DFT results

| Formula | Symmetry | Case | lab value | Theory | Remark | Result |
|---|---|---|---|---|---|---|
| C4H5BrClN3 | P-1, No. 2 | +1.5% (001) biaxial strain | - | r²SCAN+D3(BJ) | - | calculated minimum direct energy gap 2.667 eV |
| Ti3C2Si | P63/mmc, No. 194 | +3% (10-10) biaxial strain | - | PET-MAD-S 1.6 (machine-learned potential) | - | strain energy E_s 23.70 meV atom⁻¹; average in-plane normal stress (+ tensile, − compressive) 10.23 GPa |
| cubic double perovskite barium yttrium niobate | - | +2.4% (001) biaxial strain | - | DFT-PBEsol | doubtful | directionally averaged hole effective mass (harmonic mean) 1.442 m0 |
| iridium platinum palladium silicide IrPt2PdSi4 | Pm, No. 6 | - | - | DFT-PBEsol | - | DOS near E_F (about ±0.2 eV) 0.231 states/eV per atom; G_H 83.83 GPa; Young's modulus E in the Hill approximation 221.1 GPa; Poisson's ratio ν_H in the Hill approximation 0.319; polycrystalline P-wave velocity 5.258 km s⁻¹; polycrystalline shear wave velocity 2.712 km s⁻¹ |
| calcium chromium fluoride CaCrF6 | R-3, No. 148 | - | - | DFT-PBEsol | - | formation enthalpy -3.0 eV atom⁻¹ |
| Fe3Al4 intermetallic | C2/m, No. 12 | - | - | PET-OMat-S (machine-learned potential) | doubtful: it relaxed to a cell whose proportions differ from the given one's by over 8% | average volume per atom 13 Å³/atom |
| Mg4ZnCdSe6 | C2 | - | - | TASK | - | calculated minimum direct energy gap 2.065 eV |
| Heusler MnCo2Si | Fm-3m | - | volume = 11.09 Å³/atom (diffraction) | TPSS | - | average volume per atom 11 Å³/atom |
| FePd2PtNi4 intermetallic | Pmmm, No. 47 | - | - | DFT-r2SCAN | - | cell length a 3.590 angstrom; b 3.754 angstrom; c lattice constant 7.454 angstrom; density ρ 11.55 g/cm³; mean nearest-neighbour (NN) spacing 2.547 angstrom |
| As4S3Te3 | - | sheet, -3% biaxial strain in its plane | - | DFT (LDA) | - | directionally averaged hole effective mass (harmonic mean) 0.330 m0; strain energy E_s 11.10 meV atom⁻¹; average in-plane stress (tensile positive) -2.191 N/m |
| ordered La2Zn0.5Cd0.5As4 | I-42m, No. 121 | uniaxial strain ∥ [100]: +1.5%, transverse dimensions constant | - | DFT-PBEsol | - | DOS near E_F (about ±0.4 eV) 0.283 states/eV per atom; strain energy E_s 2.443 meV atom⁻¹; uniaxial stress (tension positive) 2.234 GPa |
| ordered Sr0.5Ca0.5P2 | C2, No. 5 | external pressure of 2 GPa | - | HSE12 | doubtful: the k-mesh, or the interpolation on it, may be too coarse | DOS near E_F (about ±0.2 eV) 0.143 states/eV per atom |
| cesium lithium rhodium fluoride Cs2LiRhF6 | P-3m1, No. 164 | under uniaxial strain of -1% in the [11-20] direction | - | PET-MAD-S 1.6 (machine-learned potential) | - | strain energy E_s 0.207 meV atom⁻¹; uniaxial stress (tension positive) -0.396 GPa |
| ordered In0.4Ga0.6P0.8Sb0.2 | Cm, No. 8 | - | - | DFT-r2SCAN | - | distance from phosphorus to the closest atom in its first coordination shell 2.367 angstrom; distance from phosphorus to the furthest atom in its first coordination sphere 2.564 angstrom |
| magnesium vanadium oxide MgV2O4 | R3m, No. 160 | - | - | DFT-PBEsol | not the ground state; doubtful | formation enthalpy -2.4 eV atom⁻¹ |
| CoPt12Li3 intermetallic | P4/mmm, No. 123 | - | - | SOGGA | - | calculated band-gap energy 0.0 eV |
| Ba2Cu2NiO2Se2 | I4/mmm, No. 139 | - | - | DFT-PBEsol | without LO-TO splitting | highest optical phonon frequency at Γ 434 cm-1 |
| HoBi2O4Cl | P4/mmm, No. 123 | - | - | DFT-HSE06 | - | maximum site-projected spin moment 3.961 Bohr magnetons |
| ordered In0.6Al0.4P | C2/m, No. 12 | - | - | DFT-PBEsol | - | average volume per atom 19 Å³/atom |
| BaFeTeO6 | P312, No. 149 | - | - | DFT (LDA) | - | magnetic moment per atom 0.2 μB/atom |
| USbS | I4/mmm, No. 139 | - | - | MACE-MPA-0 (machine-learned potential) | - | lowest zone-centre optic mode frequency (negative when imaginary) 56.12 cm-1 |
| titanium tin selenide TiSn2Se6 | - | atomically thin sheet, in-plane strain: +2%, biaxial | - | DFT-PBEsol | - | work function 5.8 eV |
| tungsten antimonide WSb2 | Pnnm, No. 58 | - | - | DFT-PBEsol | - | average volume per atom 23 Å³/atom |
| Ba3GeO | Pm-3m, No. 221 | - | - | DFT (LDA) | - | polycrystalline P-wave velocity 3.849 km s⁻¹; polycrystalline shear wave velocity 2.238 km s⁻¹; Debye temperature from elastic constants 240.5 K |